At the OFR2 level, Ni3Au2CuSn2 (No. 6) shows a density of states within about 0.2 eV of the Fermi level of 0.557 states/eV per atom.

According to HSE06, MnTiCl6 (No. 148) has a lattice constant a of 6.207 Å, a lattice constant c of 16.72 Å, a density of 2.817 g/cm³, a mean distance to the nearest neighbour of 2.365 Å, a shortest distance from Ti to its first shell of neighbours of 2.340 Å and a longest distance from Ti to its first shell of neighbours of 2.340 Å.

According to OFR2, Sn2C5Si (No. 25) has a density of states within about 0.2 eV of the Fermi level of 0.274 states/eV per atom.

According to LDA+SOC, MnCu2Ga (F-43m) has a net moment of 0.8 μB/atom.

At the PET-OMAD-S (machine-learned potential) level, Ru2SiGe (No. 225) shows a volume of 13 Å³/atom.

According to r²SCAN+rVV10, Sb4Se2S3 (C2/c) (remark: doubtful) has an extinction coefficient at 589 nm of 1.196.

According to r2SCAN, BaLaKS3 (No. 63) (lattice parameters set to BaLaAgS3 values) has a mean distance to the nearest neighbour of 2.825 Å and a mean distance from the K site to its 4 nearest neighbours of 2.763 Å.

In experiments on PuH3 (phase not stated), the formation enthalpy is -33 kcal/mol (298 K). At the PBEsol level, PuH3 (P63/mmc) shows an energy of formation of -0.5 eV/atom.

When Co4N (Pm-3m) is measured, the ordered moment is 1.43 μB (film, for Co, 300 K, XMCD). According to AM05, Co4N (tetracobalt nitride) (No. 221) (biaxially strained by +2.25% in the (001) plane, cell otherwise fixed) has a density of states within about 0.2 eV of the Fermi level of 1.385 states/eV per atom, a spin polarisation near the Fermi level of -80.29 %, a largest spin moment on one atom of 1.917 μB, an energy relative to the unstrained cell of 17.38 meV/atom and a mean in-plane stress, positive in tension of 11.96 GPa.

At the MACE-MPA-0 (machine-learned potential) level, Pt5GeP (No. 123) shows a bulk modulus of 205 GPa.

According to PBEsol, MnNiAl2 (No. 123) has a volume of 12 Å³/atom.

At the PBEsol level, IrCoPbO6 (No. 163) shows a density of states within about 0.4 eV of the Fermi level of 0.675 states/eV per atom and an energy relative to the P312 order of 0.318 meV/atom.

In the lab, unstrained CdTe (phase not stated) shows an electron mass of 0.096 m_e (at Γ). At the HSE06 level, hexagonal cadmium telluride (+1.5% [0001]/[11-20] shear strain) shows a mean electron mass of 0.10 m_e.

According to TASK, AlN (Fm-3m) (-1.5% uniaxial strain along [001]) has a hole mass (harmonic mean over directions) of 0.589 m_e.

According to PBEsol, Hf4B2GeZn (No. 187) (lattice parameters set to Hf4C2GeZn values) has a density of states within about 0.2 eV of the Fermi level of 0.571 states/eV per atom.

At the HSE06 level, PbSn2S3 (No. 164) shows a theoretical band gap of 0.0 eV.

At the PET-OMat-S+D3(BJ) (machine-learned potential) level, Zn8SeTe7 (No. 25) shows a volume of 27 Å³/atom.

According to PBEsol, Sc5Ge3 (No. 193) (ε_[1-100] = +2.4%, uniaxial) has a density of states within about 0.4 eV of the Fermi level of 0.697 states/eV per atom, an energy relative to the unstrained cell of 6.412 meV/atom and a uniaxial stress, positive in tension of 4.294 GPa.

According to r²SCAN+D3(BJ), C25H23NS (No. 5) (remark: doubtful) has a mean electron mass of 2.78 m_e.

According to RPA@r²SCAN, wurtzite indium antimonide has an energy relative to the C2/m structure of -269.2 meV/atom.

At the r2SCAN level, TiVCr (No. 74) shows a bulk modulus of 172 GPa.

According to PET-MAD-S 1.6 (machine-learned potential), Ta3W2Mo (Cmmm) has a bulk modulus of 181 GPa.

At the r2SCAN level, Zr2Cr2CN3 (No. 44) (FM) shows a theoretical band gap of 0.0 eV.

According to rVV10, PdSe (R-3m) has an elastic constant C13 of 45.85 GPa, an elastic constant C33 of 70.89 GPa, an elastic constant C44 of 15.40 GPa and a Poisson's ratio (Hill average) of 0.383.

According to PBEsol+DMFT, Au6Ni5 (No. 71) has a largest lasting moment of a d shell in the paramagnet of 0.512 μB, a largest instantaneous moment of a d shell of 1.020 μB and a mass enhancement of the quasiparticles of 2.791.

At the LDA level, AgSbH6 (No. 139) shows a theoretical band gap of 0.0 eV.

According to PBEsol, Ba4Mg3Li (P4/mmm) (remark: without LO-TO splitting) has a top optical phonon of 219 cm-1.

As measured, Sc2O3 (Ia-3) has a volume of 11.92 Å³/atom (diffraction). According to HSE06, Sc2O3 (scandium oxide) (No. 60) has a volume of 11 Å³/atom.

According to LDA, Ga2Al3NSb4 (R3m) has a density of states within about 0.2 eV of the Fermi level of 0.131 states/eV per atom.

At the MS2 level, SnSb2O6 (C2/c) (remark: doubtful: it includes the strain energy of another functional's geometry) shows an energy of formation of -1.5 eV/atom.

At the SevenNet-0 (machine-learned potential) level, InB3N4 (No. 8) shows an energy of formation of -0.7 eV/atom.

According to PBEsol, CoCuAl (No. 216) has a density of states within about 0.2 eV of the Fermi level of 0.860 states/eV per atom and a mean Fermi velocity of 2.954 10⁵ m/s.